First-principles data

Pu3 Sn1 [P4mm]
functional: DFT (PBEsol)
lattice constant a: 4.533 Å
lattice constant c: 4.573 Å
density: 15.04 g/cm³
mean distance to the nearest neighbour: 3.166 Å
shortest distance from Pu to its first shell of neighbours: 3.154 Å
longest distance from Pu to its first shell of neighbours: 3.286 Å

GdAgOSe [P4/nmm]
functional: DFT (r2SCAN)
net moment: 1.75 μB per atom

Ti2Rh2Co2ZnAl [P-4m2]
functional: SevenNet-0 (machine-learned potential)
bulk modulus: 180 GPa

Ag1 I4 Ni1 [C2]
functional: hybrid DFT (HSE06)
largest spin moment on one atom: 1.516 μB

Ge8 Pd3 Pt3 [P2/m], P2/m ordering, 100% unlike pairs
functional: TM
density of states within about 0.4 eV of the Fermi level: 0.355 states/eV per atom

W2N3Br3 [Pm]
functional: optB88-vdW
density of states within about 0.2 eV of the Fermi level: 0.371 states/eV per atom

MnCu2Zn [P4/mmm]
functional: DFT (PBEsol)
lattice constant a: 2.650 Å
lattice constant c: 6.912 Å
density: 8.464 g/cm³
mean distance to the nearest neighbour: 2.548 Å
shortest distance from Mn to its first shell of neighbours: 2.551 Å
longest distance from Mn to its first shell of neighbours: 2.650 Å

Cr3 Ge2 V3 [R32], +1.6% (0001) biaxial strain, out-of-plane dimension fixed
functional: DFT (r2SCAN)
density of states within about 0.2 eV of the Fermi level: 0.501 states/eV per atom
energy relative to the unstrained cell: 9.902 meV/atom
mean in-plane stress, positive in tension: 7.917 GPa

C14H16Ag2N6O8 [P-1], at 4 GPa
functional: evGW@r2SCAN
calculated band gap: 5.45 eV

Ba1 La2 O6 Sn1 [R-3]
functional: DFT (PBEsol)
volume: 16.8 Å³ per atom

tantalum arsenide (TaAs) [I4_1md], uniaxial strain ε = +2% along [100]
functional: DFT (PBEsol)
energy relative to the unstrained cell: 3.704 meV/atom
uniaxial stress, positive in tension: 3.682 GPa

Au2 Ga2 S1 Se3 [Fmm2]
functional: hybrid DFT (HSE06)
calculated band gap: 1.56 eV

Al1 Hf2 N1 [R-3m]
functional: DFT (PBEsol)
density of states within about 0.2 eV of the Fermi level: 0.336 states/eV per atom
mean Fermi velocity: 4.985 10⁵ m/s

Be1 Cd5 S2 Te4 [P3m1]
functional: hybrid DFT (HSE06)
calculated smallest direct gap: 1.067 eV
hole mass (harmonic mean over directions): 0.309 m_e

Pb4MgS2Se3 [R-3m]
functional: hybrid DFT (HSE06)
bulk modulus: 56 GPa

Ag2AlGaSe4 [I-4]
functional: DFT (PBEsol)
lowest optical phonon at the zone centre (negative if imaginary): 26.22 cm⁻¹
onset of strong absorption (10 per μm): 2.074 eV
reflectance at 589 nm: 31.92 %
refractive index at 589 nm: 3.517
extinction coefficient at 589 nm: 0.510
refractive index at 193 nm: 1.844

Nb1 O7 Y3 [Pnma]
functional: mBEEF
calculated band gap: 3.44 eV

Ti4VGe3 [I4/mcm], +1.2% uniaxial strain along [110]
functional: DFT (r2SCAN)
lattice constant a: 9.962 Å
lattice constant c: 4.995 Å
density: 6.168 g/cm³
mean distance to the nearest neighbour: 2.585 Å
shortest distance from Ge to its first shell of neighbours: 2.498 Å
longest distance from Ge to its first shell of neighbours: 2.880 Å

Co3 Pd1 [P-6m2]
functional: WC
energy of formation: 0.08 eV per atom

Fe1 Mn1 Ni3 [Cmcm], P = 10 GPa
functional: DFT (r2SCAN)
lattice constant a: 3.304 Å
lattice constant b: 18.25 Å
lattice constant c: 3.644 Å
density: 8.672 g/cm³
mean distance to the nearest neighbour: 2.415 Å
shortest distance from Mn to its first shell of neighbours: 2.459 Å

La1 O9 Ta3 [Pnma]
functional: MACE-MPA-0+D3(BJ) (machine-learned potential)
energy of formation: -3.25 eV per atom

calcite-type ferric borate [R-3c]
functional: DFT (PBEsol)
volume: 8.8 Å³ per atom
measured: volume = 8.95 Å³/atom (diffraction)

Cr1 N6 Nb1 W4 [P-6m2], AFM, alternating (0001) planes
functional: DFT (r2SCAN)
volume: 10.2 Å³ per atom

C1 Ga1 Re2 [C2/m]
functional: DFT (PBEsol)
calculated band gap: 0.00 eV

dibarium ferrite (Ba2Fe2O5) [P4/mmm], parallel spin alignment
functional: DFT (PBEsol)
volume: 13.3 Å³ per atom

Fe1 Lu1 O6 Sr2 [Fm-3m]
functional: LAK
largest spin moment on one atom: 2.752 μB

Hf1 Li4 S4 [I-42m]
functional: hybrid DFT (HSE06)
volume: 21.8 Å³ per atom

O3 Ru1 Ti1 [R-3m]
functional: DFT (PBEsol)
spin polarisation near the Fermi level: 49.84 %
largest spin moment on one atom: 0.511 μB

Al4PAsSb2 [Cm], -1.5% uniaxial strain along [001]
functional: hybrid DFT (HSE06)
mean electron mass: 0.34 electron masses

Al6 La1 Lu1 Mn2 [Fm-3m]
functional: DFT (r2SCAN)
Poisson's ratio (Hill average): 0.270
longitudinal speed of sound in a polycrystal: 5.558 km/s
transverse speed of sound in a polycrystal: 3.119 km/s
elastic Debye temperature: 388.9 K

S8 Ti1 V1 Zr2 [P-3m1], P = 4 GPa
functional: r2SCAN+D3(BJ)
volume: 18.8 Å³ per atom

Li2 S4 W1 [I-42m]
functional: DFT (LDA)
remark: doubtful: it relaxed to a cell whose proportions differ from the given one's by over 8%
volume: 21.8 Å³ per atom